Experiment gives ScBiO3 (C2) a volume of 13.73 Å³/atom (diffraction). We ran PBE on hexagonal ScBiO₃ [P6₃/mmc] and found that its volume is 15.0 Å³/atom.

When cubic ReScSr₂O₆ [Fm3̄m] is calculated with SevenNet-l3i5 (machine-learned potential), the volume is 13.3 Å³/atom.

We ran SevenNet-l3i5 (machine-learned potential) on monoclinic CuPtCo₂ [P2/m] and found that its volume is 12.5 Å³/atom.

We ran PBE on GaAlAs2 [R3m] and found that its volume is 23.6 Å³/atom.

When Hf3Zr3C2N2 [R-3] (2 + 2 superlattice) is calculated with PBE, the volume is 14.8 Å³/atom.

When tetragonal WMoSi₄ [P4/mmm] (SL with (m, n) = (1, 1)) is calculated with PBE, the volume is 13.6 Å³/atom.

When rhombohedral Pb₂CSi [R3m] is calculated with PBEsol, the volume is 23.8 Å³/atom.

We ran PBEsol on Li2FeO2 [P-3m1] and found that its volume is 8.5 Å³/atom.

We ran rigid-ion Morse (force field) on orthorhombic TiZrSrBaO₆ [Pmm2] (SL with (m, n) = (2, 2)) (remark: doubtful) and found that its volume is 13.6 Å³/atom.

When Ni2MnFe [P-6m2] (1 + 1 superlattice) is calculated with PW91, the volume is 11.0 Å³/atom.

We ran r²SCAN on trigonal NbTaHfC₃ [P3m1] and found that its volume is 11.6 Å³/atom.

When tetragonal GaInN₂ [I4̄2d] is calculated with PET-OMat-S (machine-learned potential), the volume is 13.8 Å³/atom.

We ran PBEsol on KLiTaNbO6 [R3] (1 + 1 superlattice) and found that its volume is 12.4 Å³/atom.

We ran PBE on trigonal NbYBe₂SiGe [P3m1] (SL with (m, n) = (1, 1)) and found that its volume is 15.3 Å³/atom.

Experimentally, CoSi2 (Fm-3m) has a volume of 12.87 Å³/atom (diffraction). We ran r²SCAN on fluorite-type CoSi₂ and found that its volume is 12.5 Å³/atom.

Experiment gives Si (Fd-3m) a volume of 20.02 Å³/atom (diffraction). We ran PBE on diamond cubic Si [Fd-3m] and found that its volume is 20.4 Å³/atom.

When In2Al4As4BiP [P3m1] (2 + 2 superlattice) is calculated with PBEsol, the volume is 25.3 Å³/atom.

Experiment gives SrTiO3 (Pm-3m) a volume of 11.91 Å³/atom (diffraction). When SrTiO3 [P4mm] is calculated with MACE-MPA-0 (machine-learned potential), the volume is 12.3 Å³/atom.

We ran PBE on monoclinic Sc₄GaYN₆ [P2/m] (SL with (m, n) = (1, 1)) and found that its volume is 11.8 Å³/atom.

When trigonal Zr₂CN [P3̄m1] (SL with (m, n) = (1, 1)) is calculated with PET-OMAD-S (machine-learned potential), the volume is 12.2 Å³/atom.

We ran PBEsol on hexagonal Nb₂Ta₄C₃N₃ [P6̄2m] (SL with (m, n) = (2, 2)) and found that its volume is 10.9 Å³/atom.

We ran r²SCAN on Sn2SiGe [P2/m] (1 + 1 superlattice) and found that its volume is 28.1 Å³/atom.

We ran rigid-ion Morse (force field) on orthorhombic SnTiO₄ [Cmmm] (SL with (m, n) = (1, 1)) and found that its volume is 11.2 Å³/atom.

We ran PBEsol on trigonal In₆AsPSb₄ [P3m1] (SL with (m, n) = (2, 2)) and found that its volume is 32.0 Å³/atom.

When rhombohedral InAlZn₂P₂S₂ [R3m] (SL with (m, n) = (1, 1)) is calculated with SevenNet-l3i5 (machine-learned potential), the volume is 22.1 Å³/atom.

When orthorhombic ZnMgHg₂Se₂Te₂ [Pmm2] (SL with (m, n) = (1, 1)) is calculated with PET-OMAD-S (machine-learned potential), the volume is 29.4 Å³/atom.

When CuPt-ordered In2AsSb [R3m] is calculated with r²SCAN, the volume is 31.8 Å³/atom.

We ran PBE+D3(BJ) on monoclinic ZrBr₂Cl₂ [P2] (SL with (m, n) = (2, 2)) and found that its volume is 30.3 Å³/atom.

Measurements on VO2 (P42/mnm) find a volume of 9.77 Å³/atom (diffraction). We ran PBEsol on VO₂(R) and found that its volume is 9.6 Å³/atom.

We ran SevenNet-0+D3(BJ) (machine-learned potential) on ScAlN2 [I41/amd] and found that its volume is 9.9 Å³/atom.

When orthorhombic PtMnSe₂ [Pmma] is calculated with PBEsol, the volume is 17.6 Å³/atom.

Measurements on HgCdO2 (C2/m) find a volume of 15.04 Å³/atom (diffraction). When tetragonal HgCdO₂ [P4/mmm] (SL with (m, n) = (3, 3)) is calculated with PBEsol, the volume is 13.5 Å³/atom.